C15 TaV2 (Fd-3m) by PET-OMAD-S (machine-learned potential) -> volume 14.6 Å³/atom; vs observed: volume = 15.29 Å³/atom (diffraction)
PbO, two-dimensional structure, -3% in-plane uniaxial strain perpendicular to the shortest lattice vector by DFT-PBE -> energy relative to the unstrained cell -0.056 meV/atom, uniaxial stress, positive in tension 0.001 N/m
cubic Mg2Sn (#225), cell parameters taken from Mg2Ge by DFT-PBE (remark: doubtful) -> density of states within about 0.2 eV of the Fermi level 0.070 states/eV per atom
tetragonal KLiSe (#129), uniaxially strained by +1.6% along [100], zero transverse strain by DFT-HSE06 -> calculated smallest direct gap 3.579 eV